formula; space group; case; functional; volume [Å³ per atom]; measured
8H-ZnS; -; -1.5% (0001) biaxial strain; MACE-MPA-0 (machine-learned potential); 19.8; unstrained ZnS (8-layer polytype, P63mc): volume = 19.71 Å³/atom (diffraction)
cubic perovskite SrTiO₃; -; -1.5% axial strain in the [111] direction; r²SCAN; 11.9; unstrained SrTiO3 (Pm-3m): volume = 11.91 Å³/atom (diffraction)
Ga6 N5 P1; Cm; +3% (001) biaxial strain; GGA-PBEsol; 13.1; -
H6 La1 Nd1; R3̄m; -; PET-OMat-S (machine-learned potential); 10.4; -
Hg2AsF; R-3m; at 10 GPa; GGA-PBEsol; 16.3; -
Al1 Ga1 P1 Sb1; R3m; +1% (0001) biaxial strain; GGA-PBE; 25.5; -
Ga3 In1 P4; Amm2; -; SevenNet-0 (machine-learned potential); 22.2; -
Al6 N5 P1; Cm; -; SevenNet-0 (machine-learned potential); 12.0; -
Co1 Fe1 Mn2; P4/mmm; -1% axial strain in the [001] direction; revPBE; 11.7; -
Rb2CaNiF6; R-3m; -; PBE+U; 17.1; -
C2 Ge1 Si3; P3m1; -; rev-vdW-DF2; 14.0; -
Nb1 O4 Y1; P4̄m2; -; MACE-MPA-0 (machine-learned potential); 11.8; Nb1 O4 Y1 (C2/c): volume = 12.22 Å³/atom (diffraction)
cubic perovskite PbMoO₃; -; -; PET-OMat-S (machine-learned potential); 13.7; -
cubic LuH₂; -; -1% (111) biaxial strain; GGA-PBEsol; 10.0; unstrained LuH2 (Fm-3m): volume = 10.62 Å³/atom (diffraction)
Pb4 Se5 Sn1; I4/mmm; +1.2% (001) biaxial strain; GGA-PBEsol; 28.6; -
27R-SiC; -; +1% (0001) biaxial strain; PET-MAD-S 1.6 (machine-learned potential); 10.5; unstrained SiC (27-layer polytype, R3m): volume = 10.34 Å³/atom (diffraction)